First-principles data

At the HSE06 level, W₅TaAl₂ [P-4m2] shows a density of states within about 0.2 eV of the Fermi level of 0.239 states/eV per atom. According to HSE06, HfSnSi₂O₈ [I-4m2] has a calculated smallest direct gap of 4.849 eV. According to HSE06, Li₃Tl₂Br₅ [C2/m] (+0.5% equibiaxial strain in (001)) has a calculated band gap of 3.98 eV. According to r²SCAN, RbNaZnF6 [P312] (on the lattice of RbNaHgF6) has a mean distance to the nearest neighbour of 2.056 Å. At the r²SCAN level, chalcopyrite copper aluminium disulphide shows a volume of 18.4 Å³ per atom. As measured, CuAlS2 (I-42d) has a volume of 18.38 Å³/atom (diffraction). According to GGA-PBEsol, ZrVNbN₃ [P3m1] has a lowest optical phonon at the zone centre (negative if imaginary) of 135.1 cm⁻¹. At the r2SCAN+D3(BJ) level, Au₂N₂C₂SO [Pm] (+2% equibiaxial strain in (001)) shows an energy relative to the unstrained cell of 0.716 meV/atom and a mean in-plane stress, positive in tension of 0.298 GPa. At the optB88-vdW level, CuRhS₂ [R-3m] shows a volume of 18.6 Å³ per atom.